DFT results

| crystal | symmetry | system | functional | remark | result | experiment |
|---|---|---|---|---|---|---|
| bct Sn | I4/mmm, No. 139 | - | SevenNet-0 (machine-learned potential) | - | second-order elastic constant C11 46.29 GPa; second-order elastic constant C12 50.71 GPa; second-order elastic constant C13 45.80 GPa; second-order elastic constant C33 55.46 GPa; second-order elastic constant C44 2.86 GPa | - |
| maricite NaMnPO4 | - | -0.5% biaxial strain in the (100) plane | DFT-PBEsol | not the ground state | me* 1.18 m₀ | - |
| Al4N3Sb | P3m1, No. 156 | at 2 GPa | DFT (LDA) | - | V/N 13 Å³ per atom | - |
| ordered BeSe0.75S0.25 | P-43m, No. 215 | -2% biaxial strain in the (111) plane | GFN1-xTB (tight binding) | - | lowest optical phonon frequency at Γ (imaginary shown as negative) 167.7 cm^-1 | - |
| SbSBr | Pnma, No. 62 | +1.2% biaxial strain in the (100) plane | DFT (LDA) | - | V/N 25 Å³ per atom | unstrained SbSBr (Pnma): volume 26.01 Å³/atom (diffraction) |
| VHfTa2Ge2 | Amm2 | at 6 GPa | DFT-r2SCAN | - | lattice parameter a 4.567 Å; length of lattice vector b 3.471 Å; lattice constant c 12.37 Å; mass density 12.48 g/cm3; mean nearest-neighbour (NN) spacing 2.620 Å; average Ge-site bond length (12 nearest neighbors) 2.847 Å | - |
| SiC | R-3m, No. 166 | - | MEAM (force field) | - | lowest optical phonon frequency at Γ (imaginary shown as negative) 328.7 cm^-1 | - |
| 4H-ZnS | - | +3.6% biaxial strain in the (0001) plane, other dimensions held | DFT-PBEsol | - | energy relative to the unstrained structure 25.39 meV per atom; average in-plane normal stress (+ tensile, − compressive) 5.815 GPa | - |
| ordered In0.5Ga1.5O3 | R3, No. 146 | -0.75% uniaxial strain along [0001] | DFT-PBE | - | calculated Eg^dir 2.339 eV | In0.5Ga1.5O3 (alloy, monoclinic beta-Ga2O3 type (dominant), C2/m): band gap 4.55 eV (film) |
| ordered Ge0.5Si0.5C | R3m, No. 160 | at 4.5 GPa | PET-OMAD-S+D3(BJ) (machine-learned potential) | - | V/N 11 Å³ per atom | - |
| NbWS4 | P-6m2, No. 187 | - | rVV10 | - | density of states within about 0.2 eV of the Fermi energy 0.459 states/eV per atom | - |
| ZrTi2N3 | P-3m1, No. 164 | - | SCAN | - | density of states within about 0.2 eV of the Fermi energy 0.358 states/eV per atom | - |
| hcp Pd | P63/mmc, No. 194 | - | DFT-PBE | - | V/N 15 Å³ per atom | Pd (Fm-3m): volume 14.75 Å³/atom (diffraction) |
| Ti2AgIn | P4mm, No. 99 | -1% uniaxial strain along [100] | PET-OMat-S (machine-learned potential) | - | lowest optical phonon frequency at Γ (imaginary shown as negative) 109.2 cm^-1 | - |
| ordered InP0.75Sb0.25 | P3m1, No. 156 | on the lattice of In4As3Sb | DFT-PBE | - | second-order elastic constant C44 21.11 GPa | - |
| Pb2AlNbO6 | P4/mmm, No. 123 | - | DFT-PBE | - | lowest optical phonon frequency at Γ (imaginary shown as negative) -114.3 cm^-1 | - |
| cubic LaAlO3 | Pm-3m, No. 221 | -2% uniaxial strain along [110] | GW (G0W0 from PBE) | - | calculated Eg^dir 4.725 eV | unstrained LaAlO3 (R-3c): band gap 5.6 eV (single crystal, optical measurement) |
| CsFeTe2 | C2/c, No. 15 | - | DFT-PBE | - | ΔHf -0.5 eV/atom | - |
| tetragonal WSi2 | - | -1.5% uniaxial strain along [100] | optB88-vdW | - | density of states within about 0.2 eV of the Fermi energy 0.101 states/eV per atom; energy relative to the unstrained structure 3.626 meV per atom; σ (uniaxial, tension positive) -5.705 GPa | - |
| GeBiInSe4 | - | atomically thin sheet | DFT-PBEsol | - | E_vac − E_CBM 4.9 eV | - |
| CrTaN2 | R-3m, No. 166 | - | LAK | - | calculated VBM–CBM gap 0.0 eV | - |
| TiCo2Ag | P4/mmm, No. 123 | - | MACE-MPA-0 (machine-learned potential) | - | bulk modulus B 172 GPa | - |
| Ga2AlAs3 | I-4m2, No. 119 | +2% uniaxial strain along [110] | GFN1-xTB (tight binding) | - | V/N 23 Å³ per atom | - |
| PdAuAg2 | Pmm2, No. 25 | -3% biaxial strain in the (001) plane | DFT-PBEsol | - | average in-plane normal stress (+ tensile, − compressive) -7.255 GPa | - |